DFT results

* CS2 [P4_2/mnm], at 3 gigapascals: rVV10 volume 21.0 Å³/atom
* Cr2AuSe4 [Fd-3m]: HSE06 volume 21.5 Å³/atom
* Sn3Zr2SSe9 [P3m1], +1.5% uniaxial strain parallel to [11-20]: HSE06+D3 volume 26.2 Å³/atom
* SnS2 [R-3m], at 2 GPa: LDA volume 20.8 Å³/atom
* Zn3SnSe2Te2 [P4/mmm]: GGA-PBEsol volume 22.8 Å³/atom
* Ti2Rh [I4/mmm]: GGA-PBEsol volume 14.9 Å³/atom
* Ga2Te5 [I4/m], +1% uniaxial strain parallel to [100]: PET-OMat-S+D3(BJ) (machine-learned potential) volume 30.5 Å³/atom
* Hg3WN4 [I-42m]: MACE-MPA-0 (machine-learned potential) volume 16.6 Å³/atom
* Ga5N2PAs2 [R3m]: PET-MAD-S 1.6 (machine-learned potential) volume 17.4 Å³/atom
* Cd4HgS4Te [Cm], -0.8% (001) biaxial strain: r²SCAN volume 27.1 Å³/atom
* Np [P4/nmm]: SOGGA11 volume 16.7 Å³/atom; vs observed: Np (Pnma): volume = 19.22 Å³/atom (diffraction)
* Ni9GeSb2 [P4/mmm]: GGA-PBEsol volume 11.9 Å³/atom
* Ru2AgCu4 [R3m], +1.5% (0001) biaxial strain: PET-OMAD-S (machine-learned potential) volume 13.1 Å³/atom
* VTe3 [Cmcm], at 0.5 gigapascals: rev-vdW-DF2 volume 24.3 Å³/atom
* Na2LaYSe4 [P2/m]: r2SCAN-L volume 26.7 Å³/atom
* Ge3Sn8C [P3m1], -3% (0001) biaxial strain: GGA-PBEsol volume 27.3 Å³/atom
* AuSn2Sb3 [Cc]: r²SCAN volume 33.8 Å³/atom
* GeH3BCl5NSi [P2_1/m], at 3 gigapascals: rVV10 volume 16.7 Å³/atom
* AgMoP2S6 [P2/c]: r2SCAN+rVV10 volume 19.9 Å³/atom
* PrAgAl3 [I4mm], +1.5% (100) biaxial strain: PET-OMat-S (machine-learned potential) volume 21.2 Å³/atom
* paraelectric LiNbO3: GGA-PBEsol volume 10.6 Å³/atom; vs observed: volume = 10.29 Å³/atom (diffraction)
* PrSeCl [P4/nmm]: r²SCAN volume 24.4 Å³/atom
* FePt [Pmma]: GGA-PBEsol volume 13.3 Å³/atom; vs observed: FePt (P4/mmm): volume = 13.80 Å³/atom (diffraction)
* Sn3Zn3SeTe5 [P2/m]: PET-OMAD-S (machine-learned potential) volume 25.7 Å³/atom
* AuCu2Mg [I-4m2]: r2SCAN+SOC volume 14.3 Å³/atom
* La3Au3Bi4 [I-43d]: GGA-PBEsol volume 27.0 Å³/atom
* WCo2Cu [I4/mmm]: GGA-PBEsol volume 11.6 Å³/atom
* TlPbBr3 [Pnma]: PET-OMAD-S (machine-learned potential) volume 32.1 Å³/atom
* HfCoNiSi2 [Cccm]: SevenNet-l3i5 (machine-learned potential) volume 13.5 Å³/atom
* Cr2TiW2N5 [P-6m2], P-6m2 atomic arrangement with 10% mixed pairs: PET-OMat-S (machine-learned potential) volume 9.5 Å³/atom
* InB6N4As3 [Imm2]: r²SCAN volume 10.3 Å³/atom
* Sc2PbSb [Cmcm]: r2SCAN+SOC volume 25.3 Å³/atom